Computed values

PBE+D3(BJ) gives LiVNCl (P-6m2) an atomic volume of 11.3 Å^3/atom.

MACE-MPA-0 (machine-learned potential) gives perovskite strontium stannate (Pnma, orthorhombic) (under uniaxial strain of +2% in the [010] direction, other dimensions fixed) an energy difference ΔE with respect to the unstrained lattice of 3.895 meV/atom and a uniaxial stress σ (positive in tension) of 4.420 GPa.

DFT-PBEsol gives MnNi (Amm2, orthorhombic) a longest Mn–neighbour distance in the first coordination sphere of 2.508 Å.

TPSS gives WTi₃O₈ (C2/m, monoclinic) (remark: doubtful: it includes the strain energy of another functional's geometry) a formation enthalpy of -2.73 eV per atom.

WC predicts that an isolated sheet of lead dichloride (PbCl₂) (strained +3% along both in-plane axes) has an EA of 4.32 eV.

DFT-PBEsol predicts that WC-type tungsten mononitride has a bulk modulus of 407 GPa. Experiment gives it a bulk modulus of 342 GPa (powder, hydrostatic volume compression).

DFT-PBEsol predicts that Ca₂Pb₃Sn₃ (P4̄m2, tetragonal) ((001) biaxial strain, ε = -1.5%) has a lattice parameter a of 4.721 Å, a c of 9.709 Å, a crystal density of 8.118 g cm⁻³, a ⟨dNN⟩ of 3.338 Å, a distance from tin to the closest atom in its first coordination shell of 3.338 Å and a longest Sn–neighbour distance in the first coordination sphere of 3.411 Å.

DFT-r2SCAN gives Ru₂Rh₃Co₃ (P3m1, trigonal) ((0001) biaxial strain, ε = +3%) an average DOS within approximately ±0.2 eV of the Fermi level of 1.013 states/eV per atom, a spin polarization near the Fermi level of -29.00 % and a largest single-site spin moment (m_max) of 2.148 μB.